Simulation summary

rVV10 predicts that S8SnTa2W (P1) has an a-axis lattice constant of 3.405 Å, a b-axis length of 5.989 Å and a cell length c of 12.62 Å.
HSE06 predicts that ordered CdS0.25Te0.75 (P-43m) has an a-axis lattice constant of 6.393 Å, a crystallographic density Dx of 5.494 g/cm^3, an average nearest-neighbor distance ⟨dNN⟩ of 2.688 Å and a mean separation ⟨d⟩ between cadmium and its 4 closest neighbors of 2.771 Å.
PBEsol predicts that a thin film exposing the (100) face of AlCaCu (about 14 Å thick (on the ordered crystal's own axes)) has an a-axis lattice constant of 4.282 Å, a b-axis length of 7.729 Å, an average nearest-neighbor distance ⟨dNN⟩ of 2.631 Å and a geometric thickness (center to center of the outermost atoms) of 13.09 Å.
r²SCAN predicts that Ta substituting for V in VMoN2 (P-6m2) (1 in 9) has an a-axis lattice constant of 2.820 Å, a cell length c of 5.484 Å, a mean dopant-site bond length (CN = 6) of 2.132 Å and a change in cell volume per atom of 1.446 %.
PBEsol predicts that a substitutional chlorine impurity at the oxygen site (Cl_O) in BaO2Rb2 (C2/m) (1 in 14) has an a-axis lattice constant of 6.922 Å, a b-axis length of 3.996 Å, a cell length c of 11.66 Å, a mean dopant-site bond length (CN = 6) of 3.184 Å and a change in cell volume per atom of 14.50 %.
Measurements on NaCu4S4 (P-3m1) find a = 3.83, c = 12.07 Å. r²SCAN gives NaCu4S4 (P-3m1) an a-axis lattice constant of 3.795 Å and a cell length c of 12.06 Å.
r²SCAN gives Pb substituting for In (site 2 of 2) in IrIn8O8 (I4/mmm) (1 in 16) an a-axis lattice constant of 7.267 Å, a cell length c of 10.29 Å, a mean dopant-site bond length (CN = 4) of 2.297 Å and a change in cell volume per atom of 0.614 %.
r²SCAN predicts that a substitutional magnesium impurity at the indium site (Mg_In) in AlGaIn2Sb4 (Amm2) (1 in 8) has an a-axis lattice constant of 4.475 Å, a b-axis length of 8.965 Å, a cell length c of 12.75 Å, a mean dopant-site bond length (CN = 4) of 2.773 Å and a change in cell volume per atom of -0.334 %.
r²SCAN gives a substitutional manganese impurity at the titanium site (Mn_Ti) (next to 4 Bi and 8 Ti) in BiTi7 (I4/mmm) (1 in 28) an a-axis lattice constant of 4.093 Å, a cell length c of 17.36 Å, a mean dopant-site bond length (CN = 12) of 3.011 Å and a change in cell volume per atom of 0.263 %.
r²SCAN predicts that Sr2Zr2Sb2OF2 (I4/mmm) has an a-axis lattice constant of 4.350 Å, a cell length c of 20.49 Å, a crystallographic density Dx of 5.612 g/cm^3, an average nearest-neighbor distance ⟨dNN⟩ of 2.518 Å and a minimum atomic pair distance r_min of 2.175 Å.
r²SCAN+rVV10 predicts that Hf substituting for Sb (site 2 of 2) in GeSb2Te4 (R3m) (1 in 8) has an a-axis lattice constant of 4.222 Å, a cell length c of 42.79 Å, a mean dopant-site bond length (CN = 6) of 2.905 Å and a change in cell volume per atom of -0.221 %.
r²SCAN predicts that CoY2Zn (P4/mmm) has an a-axis lattice constant of 3.467 Å and a cell length c of 7.074 Å.
r²SCAN gives CdMg3O7Zn3 (R3m) an a-axis lattice constant of 3.258 Å and a cell length c of 56.60 Å.
PBEsol predicts that a substitutional sodium impurity at the nickel site (Na_Ni) in Ba3NiO4 (R-3c) (1 in 4) has an a-axis lattice constant of 7.839 Å, a cell length c of 16.33 Å, a mean dopant-site bond length (CN = 3) of 2.135 Å and a change in cell volume per atom of 1.556 %.
r²SCAN gives a substitutional magnesium impurity at the gallium site (Mg_Ga) (site 3 of 3) in AlGa5P6 (P-4m2) (1 in 20) an a-axis lattice constant of 3.861 Å, a cell length c of 16.47 Å, a mean dopant-site bond length (CN = 4) of 2.473 Å and a change in cell volume per atom of 0.744 %.
r²SCAN gives a substitutional zinc impurity at the magnesium site (Zn_Mg) (next to 3 Se and 1 Te) in Cd4Mg2Se5Te (P3m1) (1 in 8) an a-axis lattice constant of 4.341 Å, a cell length c of 21.25 Å, a mean dopant-site bond length (CN = 4) of 2.569 Å and a change in cell volume per atom of -0.562 %.
r²SCAN gives a substitutional sulfur impurity at the arsenic site (S_As) in AlAsIn2N2 (P3m1) (1 in 4) an a-axis lattice constant of 3.671 Å, a cell length c of 9.040 Å, a mean dopant-site bond length (CN = 4) of 2.445 Å and a change in cell volume per atom of -0.273 %.
r²SCAN predicts that HfTiTa2Ge2 (I4mm) has an a-axis lattice constant of 3.827 Å and a cell length c of 14.47 Å.
Experimentally, B2Os3U (P6/mmm) has a = 5.523, c = 2.976 Å (diffraction). PBEsol predicts that B2Os3U (P6/mmm) has an a-axis lattice constant of 5.510 Å and a cell length c of 2.947 Å.
r²SCAN gives Pd substituting for Rh in MgScRhZn (F-43m) (1 in 8) an a-axis lattice constant of 6.431 Å, a mean dopant-site bond length (CN = 8) of 2.808 Å and a change in cell volume per atom of 0.486 %.
r²SCAN predicts that a substitutional platinum impurity at the zinc site (Pt_Zn) in wurtzite zinc monosulfide (P6_3mc) (1 in 18) has an a-axis lattice constant of 3.794 Å, a cell length c of 6.301 Å, a mean dopant-site bond length (CN = 4) of 2.390 Å and a change in cell volume per atom of 0.246 %.
r²SCAN gives As3Ga4In2P3 (P1) an a-axis lattice constant of 4.009 Å, a b-axis length of 6.634 Å, a cell length c of 10.68 Å, a crystallographic density Dx of 4.920 g/cm^3, an average nearest-neighbor distance ⟨dNN⟩ of 2.437 Å and a mean separation ⟨d⟩ between gallium and its 4 closest neighbors of 2.432 Å.
HSE06 gives a substitutional nitrogen impurity at the oxygen site (N_O) (site 3 of 3) in HfLa2MgO6 (P2_1/c) (4.17% N) an a-axis lattice constant of 5.648 Å, a b-axis length of 5.763 Å, a cell length c of 9.862 Å, a mean dopant-site bond length (CN = 4) of 2.333 Å and a change in cell volume per atom of 0.567 %.
r²SCAN+D3(BJ) gives F substituting for O (2-fold site) in CuSO3 (C2/m) (1 in 18) an a-axis lattice constant of 6.574 Å, a b-axis length of 6.923 Å, a cell length c of 6.625 Å, a mean dopant–nearest-neighbour distance of 1.881 Å and a change in cell volume per atom of 0.457 %.
rVV10 predicts that a substitutional bromine impurity at the tellurium site (Br_Te) (site 3 of 5) in ordered Sb2Se0.5Te2.5 (Cm) (1 in 15) has an a-axis lattice constant of 7.663 Å, a b-axis length of 4.349 Å, a cell length c of 19.99 Å, a mean dopant-site bond length (CN = 6) of 3.304 Å and a change in cell volume per atom of -0.127 %.
r²SCAN predicts that a substitutional palladium impurity at the tantalum site (Pd_Ta) in tantalum disilicide (P3_212) (1 in 9) has an a-axis lattice constant of 4.747 Å, a cell length c of 6.609 Å, a mean dopant-site bond length (CN = 10) of 2.722 Å and a change in cell volume per atom of -0.311 %.
r²SCAN predicts that a substitutional hafnium impurity at the lanthanum site (Hf_La) in AlLaPd4 (Cmmm) (1 in 6) has an a-axis lattice constant of 5.580 Å, a b-axis length of 8.655 Å, a cell length c of 4.440 Å, a mean dopant-site bond length (CN = 18) of 3.262 Å and a change in cell volume per atom of -1.639 %.
PBEsol gives Ti substituting for Sc in ScS (P63/mmc) (1 in 18) an a-axis lattice constant of 3.529 Å, a cell length c of 6.373 Å, a mean dopant-site bond length (CN = 6) of 2.540 Å and a change in cell volume per atom of -1.021 %.
r²SCAN+D3(BJ) predicts that a substitutional germanium impurity at the arsenic site (Ge_As) in As2Cl2Hg3 (P-1) (1 in 10) has an a-axis lattice constant of 4.281 Å, a b-axis length of 5.918 Å, a cell length c of 8.269 Å, a mean dopant-site bond length (CN = 3) of 2.538 Å and a change in cell volume per atom of -1.430 %.
r²SCAN predicts that a substitutional zinc impurity at the zirconium site (Zn_Zr) in Co2Si2Zr (I4/mmm) (1 in 5) has an a-axis lattice constant of 3.725 Å, a cell length c of 9.551 Å, a mean dopant-site bond length (CN = 16) of 2.950 Å and a change in cell volume per atom of -0.204 %.
r²SCAN predicts that AuBaIn3 (Fmm2) has an a-axis lattice constant of 6.782 Å, a b-axis length of 6.802 Å, a cell length c of 12.08 Å, a crystallographic density Dx of 8.091 g/cm^3, an average nearest-neighbor distance ⟨dNN⟩ of 2.953 Å and a mean separation ⟨d⟩ between barium and its 16 closest neighbors of 3.761 Å.
r²SCAN gives a substitutional molybdenum impurity at the indium site (Mo_In) in cubic spinel cadmium indium oxide (1 in 8) an a-axis lattice constant of 9.190 Å, a mean dopant-site bond length (CN = 6) of 2.122 Å and a change in cell volume per atom of -0.358 %.